Computed values

GaSiO3 [P-31m] by BSE on r2SCAN -> linear dichroism in O K-edge XAS 1.093 Mb, BSE core-exciton binding energy of the first O K-edge peak 1.6 eV
NaBaLaWO6 [Pnnn] by DFT (r2SCAN) -> volumetric mass density 6.37 g cm⁻³, formation energy ΔE$_{cp}$ relative to the most competing phases 82 meV per atom, cohesive energy 6.06 eV atom⁻¹
Ag2BeSiS4 [I-4] by HSE06 with spin-orbit coupling where it matters, over all directions -> CBM effective mass 0.29 m0
BiZn$_{2}$O$_{2}$(PO$_{4}$) [Pnma, orthorhombic] by DD-RSH-CAM with spin-orbit coupling -> calculated energy band gap 5.84 eV
Y$_{4}$TeS$_{2}$ [R$\bar{3}$m, rhombohedral], (10$\bar{1}$7)-oriented surface by r2SCAN+rVV10 -> work function φ 2.94 eV
Ga$_{2}$SiTe [I$\bar{4}$2d, tetragonal] by HSE06+D3 (remark: without LO-TO splitting) -> highest Γ-point phonon frequency 428 cm-1
Ti2AlGe3 [Pmmn] by DFT (r2SCAN) -> G 87 GPa, modulus of elasticity in tension 210 GPa
NaInSe$_{2}$ [R$\bar{3}$m, rhombohedral] by an independent-particle absorption spectrum (r2SCAN, shifted to r2SCAN+rVV10's gap) -> calculated optical absorption edge minus bandgap 0.63 eV
LiCuGa$_{2}$Te$_{4}$ [I$\bar{4}$, tetragonal] by r2SCAN+rVV10, harmonic -> lowest wavenumber of the cell-doubling phonons calculated with r2SCAN (negative if imaginary) 39 cm-1, r2SCAN frequency of the highest-lying Γ phonon before the LO-TO correction 363 cm-1, minimum optical phonon frequency at q = 0 (r2SCAN, imaginary given as negative) 53 cm-1, mean phonon wavenumber at the r²SCAN level 154 cm-1, r2SCAN ZPE 28.7 meV per atom, high-to-low edge ratio of the lowest-lying vibrational band gap at the r2SCAN level (1 if no gap opens) 1.06
GaAl$_{3}$N$_{4}$ [Pmn2$_{1}$, orthorhombic] by an optimally tuned hybrid with spin-orbit coupling -> calculated energy band gap 5.70 eV [observed: Al0.75Ga0.25N (alloy, wurtzite, P63mc): band gap = 5.25 eV (film, 300 K, deep-UV photoluminescence)]
AgCdVO4 [Pnma] by r2SCAN+rVV10 -> G 32 GPa, modulus of elasticity in tension 88 GPa
η-carbide Mo$_{6}$Fe$_{6}$C by DFT (r2SCAN) -> G 117 GPa, modulus of elasticity in tension 299 GPa